DFT-HSE06 predicts that AlGa2PSe3 (Cm, no. 8) has an energy of formation of -0.73 eV per atom.

RPA@PBEsol predicts that Cu2Ni3 (R-3m, no. 166) (remark: doubtful: it includes the strain energy of another functional's geometry) has an energy of formation of -0.02 eV per atom.

SevenNet-l3i5 (machine-learned potential) predicts that AuCl6Cs2Ir (Fm-3m, no. 225) has an energy of formation of -0.99 eV per atom.

r2SCAN+rVV10 predicts that V2Ti4C3N3 (P3m1) has an energy of formation of -0.93 eV per atom.

r2SCAN+rVV10 predicts that Al5Pt2Ta (I4/mmm, no. 139) has an energy of formation of -0.63 eV per atom.

DFT-PBEsol gives Cs2Rb2KCuP2 (R-3m) an energy of formation of -0.22 eV per atom.

RPA@r2SCAN gives SbP3 (R3) an energy of formation of 0.11 eV per atom.

SCAN gives Hf2Mn3Re (R-3m, no. 166) (remark: doubtful: it includes the strain energy of another functional's geometry) an energy of formation of -0.27 eV per atom.

DFT-HSE06 predicts that silver indium telluride (AgInTe2) (Amm2, no. 38) (remark: doubtful: it includes the strain energy of another functional's geometry) has an energy of formation of -0.34 eV per atom. Experimentally, AgInTe2 (I-42d) has a formation enthalpy of -115.1 kJ/mol (powder, 298 K, solid-state EMF at 420-489 K).

WC gives Cu2Ge4La3 (C2/m, no. 12) (remark: doubtful: it includes the strain energy of another functional's geometry) an energy of formation of -0.74 eV per atom.

r2SCAN+D3(BJ) gives AuPSe2 (Pm, no. 6) an energy of formation of -0.04 eV per atom.

PET-OMat-S (machine-learned potential) gives Al2Au2C3 (R3m, no. 160) an energy of formation of 0.78 eV per atom.

MS1 gives Au3Nb5 (P4/mmm, no. 123) (remark: doubtful: it includes the strain energy of another functional's geometry) an energy of formation of -0.22 eV per atom.

DFT-HSE06 predicts that C6H8Br2N2Ni (P2/c, no. 13) (remark: doubtful: it includes the strain energy of another functional's geometry) has an energy of formation of -0.26 eV per atom.

DFT-r2SCAN gives FeMnSe3 (Cmc21) (remark: doubtful: it includes the strain energy of another functional's geometry) an energy of formation of -0.28 eV per atom.

PET-OMat-S (machine-learned potential) gives Ba8GeP8Sn3 (P1, no. 1) an energy of formation of -0.81 eV per atom.

DFT-r2SCAN predicts that Ga4La5 (C2/m, no. 12) has an energy of formation of -0.61 eV per atom.

PET-OMat-S+D3(BJ) (machine-learned potential) predicts that Al2GaInS2Se2 (Cm, no. 8) (Cm ordering, 67% unlike pairs) (remark: doubtful: it relaxed to a cell whose proportions differ from the given one's by over 8%) has an energy of formation of -0.66 eV per atom.

HSE06+D3(BJ) gives GePTe2Zr2 (P-4m2, no. 115) (remark: doubtful: it includes the strain energy of another functional's geometry) an energy of formation of -1.07 eV per atom.

DFT-r2SCAN predicts that MoNa3O4 (I-42m, no. 121) has an energy of formation of -2.02 eV per atom.

vdW-DF3-opt2 gives AsBa2H (P4/nmm, no. 129) an energy of formation of -0.97 eV per atom.

DFT-r2SCAN predicts that Tl2PdF3Cl (Amm2) has an energy of formation of -1.55 eV per atom.

DFT (LDA) predicts that Br6Cd2Sr (C2/m, no. 12) has an energy of formation of -1.59 eV per atom.

DFT-PBEsol predicts that Pt3Sb4Sr2Zn (P-4m2, no. 115) has an energy of formation of -0.71 eV per atom.